DFT results

[PET-OMat-S (machine-learned potential)] Li₂CAs₂ (space group I4/mmm, No. 139) (remark: doubtful: the cell is unstable against strain in DFT): elastic constant C44 = 3.59 GPa, Poisson's ratio (Hill average) = 0.386, longitudinal speed of sound in a polycrystal = 3.408 km/s, transverse speed of sound in a polycrystal = 1.467 km/s, elastic Debye temperature = 164.0 K
[DFT-PBEsol] NaNCO (space group R3m, No. 160): elastic constant C44 = 0.50 GPa
[DFT-PBEsol] B2 CoGa (space group Pm3̄m, No. 221): elastic constant C44 = 122.9 GPa, Drude plasma energy (mean over directions) = 4.254 eV, resistivity times mean free path, ρλ (mean over directions) = 13.76 10⁻¹⁶ Ω m², Poisson's ratio (Hill average) = 0.335, longitudinal speed of sound in a polycrystal = 5.682 km/s, transverse speed of sound in a polycrystal = 2.833 km/s
[PET-OMat-S (machine-learned potential)] CoTiAl3 (space group P3m1): elastic constant C44 = 60.68 GPa, Poisson's ratio (Hill average) = 0.292, longitudinal speed of sound in a polycrystal = 6.763 km/s, transverse speed of sound in a polycrystal = 3.668 km/s, elastic Debye temperature = 484.8 K
[PET-OMAD-S (machine-learned potential)] Nb₃W₃Al₂ (space group R32, No. 155): elastic constant C44 = 100.5 GPa, Poisson's ratio (Hill average) = 0.304, longitudinal speed of sound in a polycrystal = 5.176 km/s, transverse speed of sound in a polycrystal = 2.744 km/s, elastic Debye temperature = 362.0 K
[GFN1-xTB (tight binding)] In₂PAs (space group R3̄m, No. 166): elastic constant C44 = 95.60 GPa, Poisson's ratio (Hill average) = 0.313, longitudinal speed of sound in a polycrystal = 4.599 km/s, transverse speed of sound in a polycrystal = 2.398 km/s, elastic Debye temperature = 296.1 K
[SevenNet-0 (machine-learned potential)] Zr₂NbCN₂ (space group P3̄m1, No. 164): elastic constant C44 = 126.5 GPa, Poisson's ratio (Hill average) = 0.338, longitudinal speed of sound in a polycrystal = 7.582 km/s, transverse speed of sound in a polycrystal = 3.748 km/s, elastic Debye temperature = 544.7 K
[DFT-PBEsol] rock-salt ZrC (space group Fm3̄m, No. 225): elastic constant C44 = 154.7 GPa, Poisson's ratio (Hill average) = 0.210, longitudinal speed of sound in a polycrystal = 8.293 km/s, transverse speed of sound in a polycrystal = 5.024 km/s, elastic Debye temperature = 708.3 K; vs experimental value: C44 = 159.3 GPa (cubic, single crystal, 298 K), Poisson's ratio = 0.196, longitudinal speed of sound = 8.24 km/s (298 K), Debye temperature = 617 K (NaCl type, 298 K, diffraction, X-ray Debye-Waller factors)
[GFN1-xTB (tight binding)] Ga₂AlP₂As (space group P3m1, No. 156): elastic constant C44 = 27.46 GPa, Poisson's ratio (Hill average) = 0.274, Vickers hardness (empirical estimate) = 4.848 GPa, longitudinal speed of sound in a polycrystal = 5.237 km/s, transverse speed of sound in a polycrystal = 2.923 km/s, elastic Debye temperature = 344.0 K
[PET-OMAD-S (machine-learned potential)] BGaAs₂ (space group P4̄m2, No. 115): elastic constant C44 = 69.63 GPa, Poisson's ratio (Hill average) = 0.244, Vickers hardness (empirical estimate) = 8.629 GPa, longitudinal speed of sound in a polycrystal = 5.602 km/s, transverse speed of sound in a polycrystal = 3.262 km/s, elastic Debye temperature = 412.6 K
[PET-OMAD-S (machine-learned potential)] theta-TaN (space group P6̄m2, No. 187): elastic constant C44 = 184.1 GPa, Poisson's ratio (Hill average) = 0.239, longitudinal speed of sound in a polycrystal = 6.178 km/s, transverse speed of sound in a polycrystal = 3.620 km/s, elastic Debye temperature = 543.4 K
[DFT-PBEsol] alpha-Al, at 3 gigapascals: elastic constant C44 = 46.24 GPa, Poisson's ratio (Hill average) = 0.314, longitudinal speed of sound in a polycrystal = 7.264 km/s, transverse speed of sound in a polycrystal = 3.782 km/s, elastic Debye temperature = 503.8 K; vs experimental value: Al (Fm-3m): transverse speed of sound = 3.12 km/s (by resonant ultrasound spectroscopy, on an annealed polycrystal); Al (Fm-3m) at ambient pressure: Poisson's ratio = 0.33 (cast), longitudinal speed of sound = 6.42 km/s (polycrystal, 295 K), Debye temperature = 428 K (compiled low-temperature limit); Al (fcc, Fm-3m) at ambient pressure: C44 = 28 GPa (single crystal, 298 K)